Computed values

At the rVV10 level, C2 Cu1 N2 S2 in P-1, No. 2 shows a crystallographic density Dx of 2.477 g cm⁻³, an average nearest-neighbor distance of 1.412 Å, a cell parameter a of 3.905 Å, a lattice parameter b of 5.559 Å, a c-axis lattice parameter of 5.974 Å and a ⟨dNN⟩ (Cu site, 2-fold coordination) of 1.887 Å. When it is measured, the density is 2.356 g/cm³ and a = 3.916, b = 5.656, c = 6.068 Å (triclinic chain structure, 295 K, synchrotron powder XRD, on the paper's own axes). According to MACE-MPA-0 (machine-learned potential), Ba1 Li2 O2 in P-3m1, No. 164 has a mean atomic volume of 14 Å³/atom. At the PBEsol level, S8 Sn1 Sr6 in Fm-3m, No. 225 shows an elastic stiffness coefficient c44 of 22.49 GPa, a Poisson's ratio νH in the Hill approximation of 0.248, an isotropic aggregate VP of 4.889 km/s, a S-wave velocity of the polycrystalline material of 2.829 km/s and a θD from elastic constants of 309.3 K. According to r2SCANh, Br1 Cd1 Cl2 K1 in P4/mmm, No. 123 has a mean atomic volume of 30 Å³/atom. According to SevenNet-l3i5 (machine-learned potential), As1 Cu1 Ni1 in P4/nmm, No. 129 (remark: doubtful: it relaxed to a cell whose proportions differ from the given one's by over 8%) has a bulk elastic modulus of 133 GPa. According to HSE06, Ga2 In3 Sb3 Te3 in Pmm2, No. 25 has a calculated band gap of 0.7 eV. According to SOGGA11, TiCu2Al in F-43m has a ΔEf of -0.2 eV/atom. At the r²SCAN level, Au1 Cl2 Rb3 in I4/mmm, No. 139 shows a ΔEf of -1.6 eV/atom. At the HSE06 level, silver lanthanum molybdate in I-4, No. 82 shows a calculated Eg^dir of 4.066 eV. At the r²SCAN level, titanite-type CaAlTaO5 shows a low-frequency dielectric constant of 27. According to HISS, Mo1 S4 Te1 in P2/m, No. 10 has a net magnetic moment μ of 0.3 Bohr magnetons per atom. At the optB88-vdW level, Mg3Cd in Pm-3m shows a mean atomic volume of 22 Å³/atom. At the LDA level, tetragonal KN3 in I4/mcm (-3% uniaxial strain along [100], other dimensions held) shows a total energy per atom referenced to zero strain of 2.876 meV atom⁻¹ and a tension-positive uniaxial stress of -2.135 GPa. According to HSE06, Lu2 S4 Sr1 in Fd-3m, No. 227 has a calculated band gap of 3.6 eV. According to PET-OMAD-S (machine-learned potential), MgCd5S2Te4 in P3m1 (at 3 GPa) (remark: without LO-TO splitting) has a highest-frequency Γ mode without LO–TO splitting of 378 cm^-1. According to PBEsol, rock-salt HfN in Fm-3m (+3.6% shear strain between [110] and [001]) has an electron-phonon resistivity at 300 K of 11 μΩ·cm. Measurements on unstrained HfN (rock-salt, Fm-3m) find a resistivity of 33 μΩ cm (bulk, approximate).